- wolframite-type magnesium molybdate: r2SCAN+rVV10 volume per atom 11 Å^3/atom [expt.: MgMoO4 (C2/m): volume 13.23 Å³/atom (293 K, diffraction)]
- Sc2Zr2FeRuCo2 (space group I4mm): DFT-r2SCAN volume per atom 16 Å^3/atom
- Cu2 In1 La1 O4 (space group P$\bar{3}$m1), -1.5% equibiaxial strain in (0001): AM05 volume per atom 16 Å^3/atom
- In1 O3 Sb1 (space group R3m): LAK volume per atom 16 Å^3/atom
- Mg2SiGeAs4 (space group I-4): DFT-HSE06 volume per atom 24 Å^3/atom
- Cl2 Se2 Zr1 (space group C2/m): vdW-DF3-opt1 volume per atom 24 Å^3/atom
- Ta3W2N5 (space group P-6m2): DFT-r2SCAN volume per atom 11 Å^3/atom
- Fe2 La1 O6 Sr1 (space group Fm$\bar{3}$m): SevenNet-l3i5 (machine-learned potential) volume per atom 12 Å^3/atom
- Au1 K1 Rb1 Sb1 (space group P2$_{1}$/m): DFT-r2SCAN volume per atom 36 Å^3/atom
- S3 Se3 Sn2 Zr1 (space group P3m1), +1% equibiaxial strain in (0001): HSE06+D3(BJ) volume per atom 23 Å^3/atom
- Ni1 Ta5 (space group C2/m): BEEF-vdW volume per atom 17 Å^3/atom
- Rh7Al (space group Fm-3m): PET-OMat-S (machine-learned potential) volume per atom 14 Å^3/atom